According to DFT (LDA), rhombohedral ordered Sc0.8Ga0.2N [R3m, rhombohedral] has a formation energy from the elements of -1.88 eV/atom.
According to DFT-PBEsol, β-tridymite SiO2 [P63/mmc] (+1.2% biaxial strain in the (0001) plane) has an E_strain of 4.065 meV per atom and an average of the two in-plane principal stresses (tension taken as positive) of 3.340 GPa.
According to r²SCAN+D3(BJ), wurtzite indium(III) nitride [P63mc, hexagonal] has a minimum optical phonon frequency ω_min at the Γ point (imaginary modes negative) of 86.45 1/cm.
According to DFT-PBEsol, orthorhombic tantala [Cmmm, orthorhombic] (+1.2% (010) biaxial strain) has a cell parameter a of 3.892 angstrom, a lattice parameter b of 12.92 angstrom, a lattice parameter c of 3.912 angstrom, a mass per unit volume of 7.459 g cm⁻³, a mean nearest-neighbour distance of 1.947 angstrom and a minimum first-shell coordination distance d_min of O of 1.902 angstrom. As measured, unstrained Ta2O5 (rhombic) has a density of 8.2 g/cm³.
At the DFT-PBE level, LuOCl [P4/nmm] (remark: without LO-TO splitting) shows a highest optical phonon frequency at Γ of 573 1/cm.
According to PBE+D3(BJ), Ti2VSnSe8 [P-3m1] (-2.4% biaxial strain in the (0001) plane) has a magnetization M of 0.08 μB/atom.
According to DFT-PBEsol, trigonal ordered Sc0.5In0.5N [P3m1, trigonal] has a Hill shear modulus of 46.84 GPa, a Hill-averaged Young's modulus of 126.3 GPa, an elastic constant C11 of 224.5 GPa, an elastic constant C12 of 124.1 GPa and an elastic constant C13 of 106.7 GPa.
At the r²SCAN+D3(BJ) level, orthorhombic ordered Ga0.2Al0.8As [Imm2, orthorhombic] (remark: doubtful) shows an electron band mass of 0.33 m₀.
At the DFT-PBEsol level, rhombohedral AlGaZn3O6 [R3m, rhombohedral] shows an atomic volume of 10.9 Å³/atom.
According to PBE0@PBE, γ-trilithium arsenate [Pnma, orthorhombic] ((001) plane strained biaxially by +1.5%, remaining dimensions unchanged) has a theoretical direct gap Eg,dir of 6.715 eV.
At the revPBE level, a 2D sheet of GaNaSeTe (remark: doubtful) shows a work function φ of 4.53 eV.
At the MACE-MPA-0+D3(BJ) (machine-learned potential) level, AgAlPt3O8 [R3m] (+2% biaxial strain in the (0001) plane) shows an E_strain of 7.684 meV per atom and an average of the two in-plane principal stresses (tension taken as positive) of 5.105 GPa.
According to DFT-PBEsol, monoclinic ordered Ta0.5Nb0.5W [P2/m, monoclinic] has a minimum optical phonon frequency ω_min at the Γ point (imaginary modes negative) of 140.4 1/cm.
According to RPBE+SOC, Cu3Au-type CdPt3 (remark: doubtful) has an average band velocity magnitude at EF of 3.478 10⁵ m/s.
At the DFT-PBE level, δ′-NbN [P63/mmc] (+1% uniaxial strain along [0001]) shows an atomic volume of 10.9 Å³/atom. Experimentally, unstrained NbN (P63/mmc) has a volume of 10.55 Å³/atom (diffraction).
According to DFT-PBE, cubic AgCoTb4 [F-43m, cubic] has an atomic volume of 24.8 Å³/atom.
At the DFT-PBEsol level, rhombohedral ordered In0.4Al0.6P0.4As0.6 [R3m, rhombohedral] shows an electron band mass of 0.09 m₀.
At the DFT-PBEsol level, trigonal ordered AlAs0.5Sb0.5 [P3m1, trigonal] shows a K0 of 61 GPa.
According to PET-OMat-S (machine-learned potential), monoclinic Mo2WAl [P2/m, monoclinic] (-0.8% (100) biaxial strain) has an E_strain of 2.402 meV per atom and an average of the two in-plane principal stresses (tension taken as positive) of -3.145 GPa.
At the MACE-MPA-0 (machine-learned potential) level, rhombohedral Ga2Sc2YN5 [R-3m, rhombohedral] shows an elastic constant C44 of 77.03 GPa, a Poisson's ratio from the Hill-averaged bulk and shear moduli of 0.303, a vL (polycrystal) of 7.170 km/s, a polycrystalline transverse sound velocity of 3.810 km/s and an elastic-constant Debye temperature TD of 564.1 K.
At the DFT-r2SCAN level, cubic MoCoBa2O6 [Fm-3m, cubic] (+2% (001) biaxial strain) (remark: doubtful: the cells may differ in a second way, such as a distortion that only some of them made, so their differences needn't come from the stated change) shows an atomic volume of 13.3 Å³/atom. In the lab, unstrained MoCoBa2O6 (Fm-3m) shows a volume of 13.22 Å³/atom (diffraction).
At the rev-vdW-DF2 level, hexagonal BiZnPbCl [P-6m2, hexagonal] shows a mass per unit volume of 7.680 g cm⁻³, a mean nearest-neighbour distance of 2.877 angstrom, a cell parameter a of 3.524 angstrom, a lattice parameter c of 20.79 angstrom and a mean distance between the chlorine site and the 3 closest atoms of 2.454 angstrom.
At the MACE-MPA-0 (machine-learned potential) level, zinc-blende tungsten mononitride shows an atomic volume of 11.9 Å³/atom. When WN (P-6m2) is measured, the volume is 10.23 Å³/atom (diffraction).
According to DFT (LDA), monoclinic ordered Zr0.25Ti0.75Si0.75Ge0.25 [Pm, monoclinic] has a near-Fermi-level density of states (DOS, window half-width ≈ 0.2 eV) of 0.387 states/eV per atom.
At the PET-MAD-S 1.6+D3(BJ) (machine-learned potential) level, monoclinic Ga4InYN6 [Cm, monoclinic] shows an atomic volume of 12.8 Å³/atom.
At the DFT-PBE level, ZrTa2 [I4/mmm] (-1.5% uniaxial strain along [001]) shows a near-Fermi-level density of states (DOS, window half-width ≈ 0.2 eV) of 1.299 states/eV per atom, an average band velocity magnitude at EF of 3.635 10⁵ m/s, an E_strain of 1.685 meV per atom and a σ (uniaxial, tension positive) of -2.019 GPa.
At the PBE+D3(BJ) level, tetragonal NaSb2NbO6 [P4mm, tetragonal] (at 1 GPa) (remark: doubtful) shows a minimum first-shell coordination distance d_min of Sb of 1.998 angstrom.
According to MACE-MPA-0 (machine-learned potential), tetragonal Ru3NbTa2 [P4/mmm, tetragonal] has an elastic constant C44 of 40.41 GPa, a Poisson's ratio from the Hill-averaged bulk and shear moduli of 0.373, a vL (polycrystal) of 4.654 km/s, a polycrystalline transverse sound velocity of 2.094 km/s and an elastic-constant Debye temperature TD of 278.1 K.
At the DFT-PBE level, monoclinic Ni3PdSi4 [Pm, monoclinic] (+2% (100) biaxial strain) shows a cell parameter a of 5.209 angstrom, a lattice parameter b of 3.438 angstrom, a lattice parameter c of 5.911 angstrom, a mass per unit volume of 6.194 g cm⁻³, a mean nearest-neighbour distance of 2.335 angstrom and a minimum first-shell coordination distance d_min of Si of 2.269 angstrom.
According to rev-vdW-DF2, monoclinic V3WSeTe7 [Pm, monoclinic] has a formation energy from the elements of -0.28 eV/atom.
According to r²SCAN+rVV10, a 2D sheet of ordered Ge0.5Sn0.5O has a theoretical direct gap Eg,dir of 2.953 eV.
At the DFT-PBEsol level, orthorhombic CrMo7N8 [Pmm2, orthorhombic] (+2.4% (001) biaxial strain) shows an atomic volume of 9.9 Å³/atom.